* Ti2CrCN2 (I4mm): hybrid DFT (HSE06) (remark: not the ground state) maximum spin magnetic moment on a single atom 2.481 μB
* V5S4 (I4/m), sodium incorporated on the vanadium sublattice (Na_V) (7-fold site), 1 in 15: r2SCAN+SOC (remark: doubtful: it includes the strain energy of another functional's geometry) ΔE_sub 1.42 eV
* tetragonal Na3SbS4 (P-421c), neutral H interstitial, 32-atom cell: DFT (LDA) net spin magnetization integrated over the cell 0.927 μB, maximum spin magnetic moment on a single atom 0.142 μB
* Ni8ZnHg5Ge2 (Amm2): PET-OMat-S (machine-learned potential) (remark: doubtful: the cell and its end members may not have kept one structure) mixing energy relative to Ni4Zn3Ge and Ni4Hg3Ge in the I4/mmm structure 25.37 meV atom⁻¹
* TiFe2Ir (F-43m), neutral vacant titanium site (Va_Ti), 32-atom cell: DFT (r2SCAN) (remark: doubtful) DOS near EF (about ±0.4 eV) 0.478 states/eV per atom, spin polarization P close to the Fermi level -29.94 %, net spin magnetization integrated over the cell 42.22 μB, maximum spin magnetic moment on a single atom 3.087 μB
* LaNb2O6(110) (C2/m), 3.7 Å film: DFT (r2SCAN) specific surface energy 0.83 J/m²
* Cd3Zn2S3Te2(010) (Cm), 6.3 Å film: hybrid DFT (HSE06) mean nearest-neighbor separation 2.446 Å, height difference between the highest and lowest nuclei in the film 4.955 Å, shortest interatomic contact 2.265 Å
* InGaZnO4 (R3m), selenium incorporated on the indium sublattice (Se_In), 1 in 4: hybrid DFT (HSE06) theoretical maximum gap around the Fermi energy 2.428 eV, theoretical gap between the highest occupied and lowest unoccupied levels 0.000 eV [experiment: undoped InGaZnO4 (R-3m): band gap = 3.27 eV (powder, optical gap)]
* Nb2Rh(101) (I4/mcm), 6.0 Å film: DFT (r2SCAN) mean nearest-neighbor separation 2.588 Å, height difference between the highest and lowest nuclei in the film 4.236 Å, shortest interatomic contact 2.537 Å
* Ti2GeO6(010) (C2/c), 12.3 Å film: hybrid DFT (HSE06) theoretical band gap Eg 4.78 eV
* La6SeSO6 (R3): optPBE-vdW (remark: doubtful: it includes the strain energy of another functional's geometry) E_form -3.25 eV/atom
* Ba3HfTi2O9 (Amm2): DFT (r2SCAN) cell length a 12.05 Å, lattice constant b 5.801 Å, cell parameter along the c axis 5.831 Å
* Rb2TiBr4I2 (C2/m): DFT-PBEsol mean atomic volume 34.3 A^3/atom
* Tl3AlGa2Se4Te2 (Cm): rVV10 mean atomic volume 31.1 A^3/atom
* Y2ZrP3(100) (I4/mmm), 9.7 Å film: DFT-PBEsol DOS near EF (about ±0.2 eV) 0.251 states/eV per atom
* Al3P2Sb (Imm2), (100) surface, 12.1 Å film: mTASK IP 5.66 eV
* B2 Mo0.5W0.5 (Pm-3m), lead incorporated on the molybdenum sublattice (Pb_Mo), 6.25% Pb: DFT (r2SCAN) DOS near EF (about ±0.4 eV) 0.457 states/eV per atom
* Ni4Al (Imma): DFT (LDA) net magnetic moment μ 0.12 Bohr magnetons per atom
* Ba2Au5Ga(100) (I4mm), 9.8 Å film: optB88-vdW work function Φ 4.11 eV
* PtPdIn (C2/m), neutral vacant platinum site (Va_Pt) (next to 6 In, 4 Pd and 2 Pt), 36-atom cell: mBEEF DOS near EF (about ±0.4 eV) 0.371 states/eV per atom
* Hf2Ti5N7 (R-3m), Pb substituting for Ti (site 3 of 3), 20% Pb: DFT (r2SCAN) average bond length at the dopant site (6 nearest neighbors) 2.973 Å, relative change in volume per atom 14.94 %
* TiSe (Pnma): GFN1-xTB (tight binding) theoretical band gap Eg 0.00 eV
* AtCl3 (Cmc21): r2SCAN+D3(BJ) (remark: doubtful: it relaxed to a cell whose proportions differ from the given one's by over 8%) E_form -0.56 eV/atom
* BaAuIn2Si (I4mm), neutral vacant barium site (Va_Ba), 25-atom cell, from the pure elements: hybrid DFT (HSE06) (remark: doubtful: it includes the strain energy of another functional's geometry) formation energy 3.44 eV